Calculated properties

At the DFT-r2SCAN level, BaAl2Si2 in P4/nmm shows a density ρ of 3.73 g cm⁻³, a cohesive energy per atom of 3.97 eV/atom and a total density of states (TDOS) at E_F of 0.35 per eV per atom.
Measurements on K2AgTaS4 (Fddd) find a volume of 27.69 Å³/atom (diffraction). According to HSEsol, K₂AgTaS₄ in Fddd has an atomic volume of 27.4 Å^3/atom.
According to a fit to the RPA's screening (on r2SCAN's bands), beta-KBiS₂ has a screening wavenumber of 1.19 Å⁻¹.
According to r2SCAN+U, Fe₂VO₄ in Imma has a density ρ of 5.00 g cm⁻³ and a ΔE vs. competing phases of 7 meV atom⁻¹.
Experiment gives Tl3AsSe3 (R3m) a band gap of 1.3 eV. At the HSEsol level, Tl₃AsSe₃ in R3m shows a theoretical E_g of 0.90 eV.
As measured, SrCaPb (Pnma) has a volume of 35.84 Å³/atom (diffraction). At the DFT-HSE06 level, SrCaPb in F4̄3m shows an atomic volume of 40.2 Å^3/atom.
According to DFT-HSE06, SrBi₂O₆ in P6₃/mcm has a theoretical direct band gap of 2.88 eV.
At the r2SCAN+U level, Fe₆O₇F in Cm shows a density ρ of 5.00 g cm⁻³ and a ΔE vs. competing phases of 20 meV atom⁻¹.